Computed values

At the HSE06 level, GdOH (P4/nmm) shows a bulk modulus of 138 GPa.
According to DD-RSH-CAM, SiS₂ (P4₂/nmc) has a calculated band gap of 3.12 eV.
According to SevenNet-0 (machine-learned potential), WRuIrCu (Pmmm) has a shear modulus (Hill average) of 71.78 GPa, a Young's modulus (Hill average) of 199.8 GPa, a Poisson's ratio (Hill average) of 0.392, a longitudinal speed of sound in a polycrystal of 5.054 km/s, a transverse speed of sound in a polycrystal of 2.133 km/s and an elastic Debye temperature of 296.3 K.
At the r2SCAN level, BaLu3 (P4/mmm) shows a density of states within about 0.2 eV of the Fermi level of 1.627 states/eV per atom, a mean Fermi velocity of 2.245 10⁵ m/s, a Drude plasma energy (mean over directions) of 3.092 eV, a Drude plasma energy (in the basal plane) of 3.514 eV, a Drude plasma energy (along c) of 1.997 eV and a resistivity times mean free path, ρλ (mean over directions) of 16.29 10⁻¹⁶ Ω m².
According to PBEsol, In₂Al₂Sb₃As (P4̄m2) has a formation energy of -0.12 eV/atom.
According to HSE06, ordered ZnS₀.₅Se₀.₅ (I4̄2d) (-1% (110) biaxial strain) has a strain normal to the (110) plane of 0.758 %.
According to r2SCAN+D3(BJ), RaSnF₆ (R3̄) has an electron effective mass of 0.56 m_e.
At the PET-OMat-S (machine-learned potential) level, TaHf₄VC₃ (P3m1) (remark: without LO-TO splitting) shows a highest zone-center phonon of 608 cm-1.
According to HSE06, SrAg₂Ga (R3̄m) has a density of states within about 0.2 eV of the Fermi level of 0.455 states/eV per atom and a mean Fermi velocity of 7.295 10⁵ m/s.
Measurements on Al (Fm-3m) find a volume of 16.41 Å³/atom (diffraction). According to r2SCAN+SOC, Al (P6/mmm) has a volume of 16.5 Å³/atom.
At the r2SCAN level, TaNb₂ (Cmmm) shows a volume of 18.0 Å³/atom.
At the MACE-MPA-0 (machine-learned potential) level, TiCu4Al (Cmmm) shows a shear modulus (Hill average) of 55.34 GPa, a Young's modulus (Hill average) of 147.8 GPa, a Poisson's ratio (Hill average) of 0.335, a longitudinal speed of sound in a polycrystal of 5.632 km/s, a transverse speed of sound in a polycrystal of 2.806 km/s and an elastic Debye temperature of 399.1 K.